Simulation summary

HSE06 run on CuAsO₂ [P1̄] finished: calculated electronic band gap of a single layer = 3.24 eV
r2SCAN run on GaAlS₃(010) [Cc], GaAlS₃ termination above GaAlS₃, from the bulk band edges finished: valence band maximum below the vacuum level = 6.42 eV
r2SCAN run on UAs₂ [P4/nmm] finished: average volume per atom = 21.9 Å³ per atom; vs lab value: volume = 21.15 Å³/atom (diffraction)
r²SCAN+rVV10 with HSE06 band edges run on Ag₂MgSiTe₄ [I4̄2m], point defect Si_{Mg} (remark: further charges may be stable) finished: charge-state transition level (+1/0) referenced to the VBM = 0.41 eV, charge-state transition level (+1/0) under the CBM = 1.01 eV, charge-state transition level (0/−2) referenced to the VBM = 1.35 eV, charge-state transition level (0/−2) under the CBM = 0.07 eV